DFT results

compound; symmetry; system; theory; remark; result; measured
MoReSe4; P-6m2; -; SevenNet-l3i5 (machine-learned potential); doubtful: it includes the strain energy of another functional's geometry; E_f -0.35 eV atom⁻¹; -
ordered Sn0.1Si0.4Ge0.5; I-4m2; -; PET-OMat-S (machine-learned potential); -; "modulus of rigidity (Hill average) 43.86 GPa; isotropic Young's modulus in the Voigt–Reuss–Hill (VRH) scheme 107.4 GPa; C11 129.7 GPa; C12 21.97 GPa; C13 43.18 GPa; C33 107.8 GPa"; -
ordered Na0.4Li0.6F; I4/mmm; +1.5% equibiaxial strain in (001); GGA-PBEsol; doubtful; hole eff. mass (directional harmonic avg.) 3.351 mₑ; -
Ti2LaKO6; Pmm2; -; LDA; -; cell volume per atom 11.5 Å³/atom; -
TlFe3O4; I4/m; -; r²SCAN; -; net spin moment 0.00 μB per atom; -
ordered Ge0.5Si0.5O2; I-4m2; -; LDA; -; E_f -2.49 eV atom⁻¹; -
ZnTlY3P4; P-43m; -; GGA-PBE; -; static ε_r 12.2; -
MoZrK2O6; P4/mmm; -; PET-OMat-S (machine-learned potential); -; cell volume per atom 13.6 Å³/atom; -
Sn2LaKO6; P4/mmm; -; SevenNet-l3i5 (machine-learned potential); -; "modulus of rigidity (Hill average) 81.37 GPa; isotropic Young's modulus in the Voigt–Reuss–Hill (VRH) scheme 206.0 GPa; Poisson's ratio (Voigt–Reuss–Hill average) 0.266; isotropic aggregate V_P 6.448 km s⁻¹; transverse acoustic velocity v_T in polycrystalline form 3.641 km s⁻¹; Θ_D (elastic) 502.3 K"; -
AlIn2LuO6; R3; -; SevenNet-l3i5 (machine-learned potential); -; "modulus of rigidity (Hill average) 70.37 GPa; isotropic Young's modulus in the Voigt–Reuss–Hill (VRH) scheme 183.9 GPa; C11 288.9 GPa; C12 142.7 GPa; C13 97.97 GPa; C33 207.7 GPa"; -
AgFe; Cmmm; -; GGA-PBEsol; -; net spin moment 1.38 μB per atom; -
rubidium hexafluoronickelate(IV) (Rb2NiF6); Fm-3m; +3% equibiaxial strain in (001); PET-OMat-S+D3(BJ) (machine-learned potential); -; cell volume per atom 17.3 Å³/atom; unstrained Rb2NiF6 (Fm-3m): volume = 16.83 Å³/atom (diffraction)